DFT results

When Cs4PdNiAs4 in C2/m is calculated with GGA-PBEsol (remark: doubtful), the reciprocal of the direction-averaged inverse hole effective mass is 1.510 mₑ. We ran GGA-PBE on monoclinic ordered TiSi₀.₅Ge₀.₅ in P2/m (-1.2% [100] uniaxial strain) and found that its min. optical phonon freq. at Γ (imag. as negative) is 91.10 cm-1. When tetragonal Y₂Se₂Te in I4̄m2 is calculated with GGA-PBE, the min. optical phonon freq. at Γ (imag. as negative) is 11.18 cm-1. We ran HSEsol on hexagonal AlBN₂ in P6̄m2 and found that its calculated energy gap is 3.69 eV. We ran GLLB-SC on a 2D sheet of ZrSSe (biaxially strained in plane by +0.5%) and found that its calculated energy gap is 1.56 eV. We ran rSCAN on rhombohedral ordered LiTa₀.₅Nb₀.₅O₃ in R3 (at a pressure of 2.5 GPa) and found that its calculated energy gap is 4.51 eV. We ran MACE-MPA-0+D3(BJ) (machine-learned potential) on orthorhombic HgSrPBr in Pmm2 and found that its Hill shear modulus is 15.62 GPa, its Young's modulus (Voigt–Reuss–Hill average) is 40.14 GPa, its Poisson's ratio (Voigt–Reuss–Hill average) is 0.285, its vL (polycrystal) is 3.093 km/s, its aggregate shear-wave velocity VS is 1.697 km/s and its Debye temperature from elastic constants is 180.2 K. We ran GGA-PBEsol on tetragonal Ge₂Zn₃As₂O₂ in I4/mmm and found that its min. optical phonon freq. at Γ (imag. as negative) is -264.2 cm-1. We ran LDA on Ti7CN6 in R-3m (+2.4% uniaxial strain along [0001]) and found that its near-Fermi-level density of states (DOS, window half-width ≈ 0.4 eV) is 0.403 states/eV per atom. We ran PBE+SOC on rock salt sodium bromide in Fm3̄m and found that its calculated smallest valence-to-conduction band gap at the same k-point is 4.047 eV. In the lab, it shows a band gap of 7.1 eV. When monoclinic iron nickel boride Fe₃NiB₄ in Cm (-1% [100] uniaxial strain) is calculated with GGA-PBE, the longest Ni bond length in the first coordination shell is 2.223 Å and the mean transverse strain ε_trans is 0.308 %. When monoclinic V₂Na₂O₃F₂ in C2/m is calculated with r²SCAN, the largest local spin magnetic moment μ_spin is 1.750 μB. We ran GGA-PBE on cubic calcium lanthanum titanium oxide CaLaTi₂O₆ in Fm3̄m and found that its cell length a is 7.850 Å, its theoretical density is 5.090 g/cm³, its mean NN distance is 2.125 Å, its d_min(O–first shell) is 1.963 Å and its longest O bond length in the first coordination shell is 1.963 Å. When hexagonal titanium germanide TiGe in P6₃/mmc is calculated with PW91, the volume per atom is 21.6 Å3/atom. We ran GGA-PBE on Pb2SnTiO6 in P4/mmm (remark: without LO-TO splitting) and found that its highest optical phonon frequency at Γ is 702 cm-1. We ran SevenNet-0 (machine-learned potential) on orthorhombic nickel cobalt silicide NiCo₃Si₈ in Cmmm and found that its volume per atom is 13.0 Å3/atom.